scheelite zirconium germanate, uniaxial strain ε = +1.5% along [001]
functional: SevenNet-l3i5 (machine-learned potential)
volume per atom: 10.9 Å3/atom
measured: unstrained ZrGeO4 (I41/a): volume = 10.41 Å³/atom (diffraction)